Computed values

ordered Mg0.4Cd0.6S0.8Te0.2 in I-4m2, #119 | PBEsol | B0: 54 GPa
SrIn5 in Cmmm, #65 | PBEsol | B0: 40 GPa
ordered In0.5Ga0.5AlS3 in R3, #146 | PBEsol | B0: 95 GPa
TaPd9In2 in I4/mmm, #139 | MACE-MPA-0 (machine-learned potential) | B0: 159 GPa
zinc germanium phosphide (ZnGeP2) in C2, #5 | MACE-MPA-0 (machine-learned potential) | B0: 70 GPa; vs lab value: ZnGeP2 (I-42d): bulk modulus 79 GPa (energy-dispersive x-ray diffraction in a diamond anvil cell)
Na4InRh3Se8 in R-3m | PET-OMat-S (machine-learned potential) | B0: 50 GPa
SnZrO3 in R-3, #148 | rVV10 | B0: 41 GPa
BaAg4As2 in P42/mnm, #136 | PET-MAD-S 1.6 (machine-learned potential) | B0: 62 GPa